DFT results

[SevenNet-0 (machine-learned potential)] tetragonal GeSbScSe2Te2 [I-4m2], -1.2% uniaxial strain parallel to [001]: energy relative to the unstrained cell = 1.102 meV/atom, uniaxial stress, positive in tension = -1.039 GPa
[PBE+U] rhombohedral Be2CoFO3 [R-3c]: volume = 12.4 Å³/atom
[SevenNet-0 (machine-learned potential)] rhombohedral CuMnS2 [R-3m] (remark: not the ground state): formation energy = -0.32 eV/atom
[PBEsol] rhombohedral KO2Y [R-3m] (remark: without LO-TO splitting): highest zone-center phonon = 470 cm-1
[r2SCAN+rVV10] SnWS2Se2 [P3m1]: density of states within about 0.2 eV of the Fermi level = 0.209 states/eV per atom
[PBEsol] monoclinic Au3Li4NbO8 [C2/m]: volume = 11.5 Å³/atom
[PBE+D3(BJ)] TaW2MoSe8 [Pmm2], +1% biaxial strain in the (010) plane: energy relative to the unstrained cell = 2.640 meV/atom, mean in-plane stress, positive in tension = 2.151 GPa
[PBE] orthorhombic Au2MgS4Si [Pmn21]: elastic Debye temperature = 139.8 K
[GFN1-xTB (tight binding)] orthorhombic GeSiSn [Imm2], +1.6% equibiaxial strain in (100): energy relative to the unstrained cell = 4.621 meV/atom, mean in-plane stress, positive in tension = 1.628 GPa
[LAK] rhombohedral CHfPbSn [R3m]: calculated band gap = 0.00 eV
[PBE] Pb2ScTaS6 [C2/m]: volume = 23.2 Å³/atom
[SCAN] orthorhombic LuNbO4 [Cmmm]: calculated band gap = 2.70 eV
[PBE] orthorhombic Si4Ti3V [Pmmm]: formation energy = -0.45 eV/atom
[MACE-MPA-0+D3(BJ) (machine-learned potential)] zinc-blende AlSb: shear modulus (Hill average) = 25.43 GPa, Young's modulus (Hill average) = 67.09 GPa, elastic constant C11 = 83.92 GPa, elastic constant C12 = 50.66 GPa, elastic constant C44 = 33.82 GPa, Poisson's ratio (Hill average) = 0.319 [experiment: shear modulus 31.9 GPa, Young's modulus 83 GPa (polycrystal, 298 K), C11 89.4 GPa (300 K), C12 44.2 GPa (ZnS type, single crystal, adiabatic), C44 41.55 GPa (sphalerite, 300 K, ultrasonic wave propagation), Poisson's ratio 0.33 (zincblende)]
[PBEsol] tetragonal GaN6Sc5 [P4/mmm], (001)-plane biaxial strain: +2%, cell clamped out of plane (remark: doubtful): energy relative to the unstrained cell = 12.49 meV/atom
[PBEsol] Sc2Ta2Al3GaSi4 [C2], -2% biaxial strain in the (001) plane: calculated band gap = 0.00 eV
[PBEsol] cubic Fe2GeS4 [Fd-3m]: density of states within about 0.4 eV of the Fermi level = 0.565 states/eV per atom
[CHGNet 0.3.0+D3(BJ) (machine-learned potential)] orthorhombic HfO4Sn [Cmmm], (001)-plane biaxial strain: +2.4%, cell clamped out of plane (remark: without LO-TO splitting): highest zone-center phonon = 653 cm-1
[PBEsol] Mn [Im-3m]: volume = 10.5 Å³/atom [experiment: Mn (I-43m): volume 12.20 Å³/atom (diffraction)]
[r2SCAN] trigonal AlBP2 [P-3m1], at p = 2 GPa: density of states within about 0.2 eV of the Fermi level = 0.279 states/eV per atom
[PBE] YbO [Fm-3m] (remark: doubtful): volume = 13.3 Å³/atom [experiment: volume 14.35 Å³/atom (diffraction)]
[PBEsol] orthorhombic AlIn3N6Sc2 [Amm2], uniaxially strained by +3% along [010], zero transverse strain: calculated smallest direct gap = 1.391 eV
[HSE06@PBE] AlBN2 [P-3m1], at 6 GPa: calculated band gap = 2.70 eV
[PBEsol] tetragonal KLaO6Ti2 [I-42m], +2% uniaxial strain parallel to [001]: mean transverse strain = -0.578 %